Calculations on Hf3Zr2CN4 (C2/m) with r²SCAN+rVV10 yield an electronic density of states near the Fermi level (within about 0.4 eV) of 0.273 states/eV per atom.

Calculations on neutral bismuth on the antimony site (site 2 of 4) in trigonal Bi2Sb4SeTe8 (P3m1, #156) (45-atom supercell, elemental reference states) with HSE06+D3(BJ) (remark: doubtful: it includes the strain energy of another functional's geometry) yield an E_f of -0.53 eV.

Calculations on a neutral titanium vacancy (6-fold site) in tetragonal Ti5Pt3 (P-4m2, #115) (Pt-rich case, periodic cell with 32 atoms) with HSE06 hybrid DFT (remark: doubtful: it includes the strain energy of another functional's geometry) yield an E_f of 2.06 eV.

Calculations on a (110)-oriented tetragonal Sc4AgZn5 surface (P4/mmm, #123) (9.3 Å thick film) with HSE06 hybrid DFT (remark: doubtful: it includes the strain energy of another functional's geometry) yield a surface energy γ of 1.29 J m-2.

Calculations on a (100)-oriented perovskite NaOsO3 surface (8.0 Å thick film) with HSE06 hybrid DFT yield a theoretical E_gap of 0.00 eV. Experiment gives bulk NaOsO3 (Pnma) a band gap of 0.1 eV (extrapolated to 0 K, by optical conductivity).

Calculations on the (001) surface of CaMg4Pd2 (P42/mnm) (4.4 Å film) with MACE-MPA-0 (machine-learned potential) yield a surface energy γ of 0.80 J m-2.

With DFT-LDA, we obtain for neutral tin on the germanium site (next to 4 Si) in monoclinic SnSi5Ge6 (P2, #3) (24-atom supercell, elemental reference states) (remark: doubtful: it includes the strain energy of another functional's geometry) an E_f of 0.29 eV.

Calculations on a (110)-oriented NaCl-type strontium monosulfide surface (8.4 Å thick film) with HSE06 hybrid DFT yield a theoretical lowest direct bandgap of 3.116 eV. In experiments on bulk SrS (NaCl type, Fm-3m), the smallest direct gap is 4.83 eV (single crystal, 2 K, direct gap at X point).

With HSE12, we obtain for a (110)-oriented cubic ordered LaIn0.5Ga0.5 surface (Fm-3m, #225) (16.2 Å thick film) an electronic density of states near the Fermi level (within about 0.2 eV) of 0.368 states/eV per atom.

Calculations on a (100)-oriented tetragonal La2Rh2Bi surface (P4/mbm, #127) (3.8 Å thick film) with DFT (PBEsol) yield a surface energy γ of 1.06 J m-2.

With r2SCAN meta-GGA, we obtain for a (110)-oriented tetragonal Ru2RhNi2Al5 surface (P4mm, #99) (4.2 Å thick film) an electronic density of states near the Fermi level (within about 0.2 eV) of 0.667 states/eV per atom.

Calculations on a (0001)-oriented hexagonal Mg3YCu3 surface (P6_3/m, #176) (10.9 Å thick film) with HISS yield a work function of 3.70 eV.

Calculations on cubic Zr3ScCo8Al4 (Pm-3m, #221) with MACE-MPA-0 (machine-learned potential) yield a V/N of 13.7 Å3/atom.

Calculations on tin at the indium position (site 3 of 4) in trigonal ScIn4AlN6 (P3m1, #156) (site fraction 1/16) with DFT (PBEsol) yield a theoretical maximum gap around the Fermi energy of 0.605 eV and a theoretical HOMO-LUMO gap of 0.000 eV.

Calculations on orthorhombic Nb2CoIr (Pmn2_1, #31) with MACE-MPA-0 (machine-learned potential) (remark: doubtful: it relaxed to a cell whose proportions differ from the given one's by over 8%) yield a v_t (polycrystal) of 2.184 km s⁻¹ and a Debye temperature from elastic constants of 292.8 K.

Calculations on rhombohedral CdZn5S5Se (R3, #146) with WC yield a theoretical maximum gap around the Fermi energy of 1.651 eV and a theoretical HOMO-LUMO gap of 1.651 eV.

With SOGGA, we obtain for scandium at the titanium position in hexagonal Ti3Ir2In3 (P-62m, #189) (site fraction 1/9) an electronic density of states near the Fermi level (within about 0.4 eV) of 0.509 states/eV per atom.

With r2SCAN meta-GGA, we obtain for ZnInGeAs3 (Cm) an a-axis lattice constant of 13.59 angstrom, a b-axis length of 4.099 angstrom and a lattice parameter c of 5.827 angstrom.

Calculations on a (100)-oriented tetragonal ScRhPtSn surface (I-4m2, #119) (4.2 Å thick film) with PET-MAD-S 1.6 (machine-learned potential) yield a surface energy γ of 1.30 J m-2.

With r2SCAN meta-GGA, we obtain for a (11-20)-oriented surface of rhombohedral copper disulphide (CuS2) (R-3m, #166) (12.7 Å thick film) a surface energy γ of 0.51 J m-2.

With HSE06 hybrid DFT, we obtain for Cs2CeCl6 (P-3m1) a V/N of 34.6 Å3/atom. Experiment gives Cs2CeCl6 (P-3m1) a volume of 32.48 Å³/atom (diffraction).

Calculations on cubic IrAsTe (P2_13, #198) with DFT (PBEsol) yield an energy at which optical absorption first reaches 10 per micrometre of 1.711 eV, a reflectance at 589 nm of 52.69 %, a refractive index n (λ = 589 nm) of 5.893, an extinction coefficient at 589 nm of 1.518, a refractive index n (λ = 193 nm) of 1.436 and an extinction coefficient at 193 nm of 2.459.

Calculations on trigonal Ba3Zr2PbO9 (P-3m1, #164) with MACE-MPA-0 (machine-learned potential) yield a Hill-averaged shear modulus G_H of 71.85 GPa, an aggregate Young's modulus Y (VRH) of 182.5 GPa, a c11 of 225.9 GPa, a c12 of 83.28 GPa, a c13 of 87.96 GPa and a c33 of 221.3 GPa.

With r2SCAN meta-GGA, we obtain for cubic YAuAgAl (F-43m, #216) a heat of formation of -0.57 eV atom⁻¹.